DFT results

- BGaInN3 [#44]: PBEsol (remark: doubtful) static dielectric constant 21.8
- tungsten molybdenum carbide (WMoC) [#119]: PET-MAD-S 1.6 (machine-learned potential) C44 108.6 GPa, polycrystalline Poisson's ratio ν (Hill average) 0.295, polycrystalline P-wave velocity 6.112 km/s, S-wave velocity of the polycrystalline material 3.295 km/s, θ_D^el 472.8 K
- B2PSb [P-4m2]: PET-OMat-S (machine-learned potential) mean κ_lat (T = 300 K) 174.9 W/mK, κ_L (⊥ c, 300 K) 195.3 W/mK, c-axis component of the lattice thermal conductivity tensor at 300 K 134.1 W/mK, average lattice thermal conductivity of the isotopically pure crystal at 300 K 222.7 W/mK
- In2SbP [P-4m2]: mBJ calculated energy gap 0.48 eV
- 2H-SnS2 [P-3m1], -0.5% biaxial strain in the (0001) plane: r²SCAN+D3(BJ) strain energy 0.719 meV/atom, ⟨σ_∥⟩ (tension positive) -0.837 GPa
- potassium magnesium antimonide (KMgSb) [#129]: PET-OMAD-S (machine-learned potential) mean atomic volume 31.1 Å3/atom [measured: volume 31.65 Å³/atom (diffraction)]
- ordered W0.5Mo0.5Si2 [#65]: PET-MAD-S 1.6 (machine-learned potential) (remark: without LO-TO splitting) maximum zone-center phonon frequency (no LO-TO splitting) 436 cm^-1
- Ba2ClCuO2 [#166], uniaxially strained by +0.5% along [0001]: PBEsol strain energy 0.054 meV/atom, uniaxial stress (tension positive) 0.232 GPa
- WIr2Ag intermetallic [#123]: PET-MAD-S 1.6 (machine-learned potential) G_VRH 87.67 GPa, Young's modulus (Voigt–Reuss–Hill average) 228.6 GPa, C11 313.0 GPa, C12 106.9 GPa, C13 155.3 GPa, C33 288.1 GPa
- Al2GaNP2 [#8]: PET-OMat-S (machine-learned potential) softest optical mode frequency at q = 0 (negative if unstable) 125.2 cm^-1, mean κ_lat (T = 300 K) 29.27 W/mK, average lattice thermal conductivity of the isotopically pure crystal at 300 K 29.92 W/mK
- A15 GaMo3: PBE DOS within ~0.2 eV of E_F 0.440 states/eV per atom
- YZnSn [P63/mmc]: PBE DOS within ~0.2 eV of E_F 0.448 states/eV per atom
- aluminum nitride (AlN), (0001)-plane biaxial strain: +1%: MEAM (force field) strain energy 2.253 meV/atom, ⟨σ_∥⟩ (tension positive) 3.378 GPa
- γ-CuTi [#129], (001)-plane biaxial strain: +3%: r2SCAN in-plane ρ_0 × λ (⊥ c) 10.71 10⁻¹⁶ Ω m², ρλ figure of merit for c-axis transport 20.93 10⁻¹⁶ Ω m², strain energy 14.27 meV/atom, ⟨σ_∥⟩ (tension positive) 5.582 GPa
- ordered Zr0.5Ti0.5N [#187], at the lattice parameters of ZrMoN2: PBEsol mean NN distance 2.187 Å, average Ti-site bond length (6 nearest neighbors) 2.160 Å
- face-centered cubic lithium, (110)-plane biaxial strain: +3.6%: PBEsol DOS within ~0.2 eV of E_F 0.488 states/eV per atom, ⟨v_F⟩ 8.113 10⁵ m/s, orientationally averaged unscreened plasma frequency 6.530 eV, ⟨ρλ⟩ (orientational average) 9.853 10⁻¹⁶ Ω m², ⟨σ_∥⟩ (tension positive) 0.869 GPa [measured: unstrained Li (Im-3m): plasma energy 6.4 eV (Drude fit to optical data)]
- calcium zinc phosphide (CaZn2P2) [#164]: PBEsol (remark: without LO-TO splitting) maximum zone-center phonon frequency (no LO-TO splitting) 298 cm^-1
- D022 NbAl3 [I4/mmm]: PBEsol mean atomic volume 15.7 Å3/atom
- wurtzite zinc sulfide [#186], +1.6% equibiaxial strain in (0001), other strain components zero: HSE03 calculated minimum vertical band gap 3.210 eV [measured: unstrained ZnS (2H, P63mc): band gap 3.91 eV (2 K, gap at Gamma)]
- tin aluminum carbide (SnAl2C2) [#164]: SevenNet-l3i5 (machine-learned potential) bulk elastic modulus 98 GPa
- hafnium tungsten nitride (HfWN) [#156]: PBE DOS within ~0.2 eV of E_F 0.312 states/eV per atom, ⟨v_F⟩ 6.219 10⁵ m/s
- wurtzite boron phosphide: PET-MAD-S 1.6 (machine-learned potential) formation energy -0.47 eV/atom [measured: BP (cubic, F-43m): formation enthalpy -27.6 kcal/mol, or -0.598 eV/atom (298 K)]
- TiSb2 [I4/mcm], +1.5% biaxial strain in the (001) plane: vdW-DF2 strain energy 4.586 meV/atom, ⟨σ_∥⟩ (tension positive) 1.625 GPa
- ordered AlAs0.5P0.5 [#115]: GW (G₀W₀@PBE) calculated energy gap 1.83 eV
- boron nitride (BN) [#216]: HSE06@PBE calculated energy gap 5.87 eV [measured: band gap 6.4 eV (cubic)]
- fluorite-type lutetium dihydride, (001)-plane biaxial strain: +2.25%: PET-MAD-S 1.6 (machine-learned potential) (remark: without LO-TO splitting) maximum zone-center phonon frequency (no LO-TO splitting) 1209 cm^-1 [measured: unstrained LuH2 (Fm-3m): highest zone-centre phonon 1200 cm⁻¹ (powder, Raman spectroscopy)]
- delta-tungsten mononitride: PBEsol mass density 16.30 g/cm^3, mean NN distance 2.183 Å, a 2.845 Å, c-axis length 2.876 Å, average W-site bond length (6 nearest neighbors) 2.183 Å [measured: density 15940 kg/m³ (hexagonal), a = 2.9 Å (hP2)]
- antifluorite rubidium sulfide, pressure: 8 GPa: PBEsol (remark: without LO-TO splitting) maximum zone-center phonon frequency (no LO-TO splitting) 231 cm^-1
- zirconium carbide (ZrC2) [#191]: r2SCAN DOS within ~0.2 eV of E_F 0.293 states/eV per atom, ⟨v_F⟩ 8.628 10⁵ m/s, orientationally averaged unscreened plasma frequency 8.182 eV, Drude ħω_p (ab-plane component) 8.816 eV, ⟨ρλ⟩ (orientational average) 7.241 10⁻¹⁶ Ω m², in-plane ρ_0 × λ (⊥ c) 6.421 10⁻¹⁶ Ω m²
- LaHg2 intermetallic [#191]: LDA DOS within ~0.2 eV of E_F 0.677 states/eV per atom, ⟨v_F⟩ 5.581 10⁵ m/s
- NaTlO2 [R-3m], -1% biaxial strain in the (0001) plane: PBEsol+D3(BJ) mean atomic volume 13.1 Å3/atom
- hexagonal close-packed titanium, (0001)-plane biaxial strain: -2.4%: SevenNet-l3i5 (machine-learned potential) softest optical mode frequency at q = 0 (negative if unstable) 85.38 cm^-1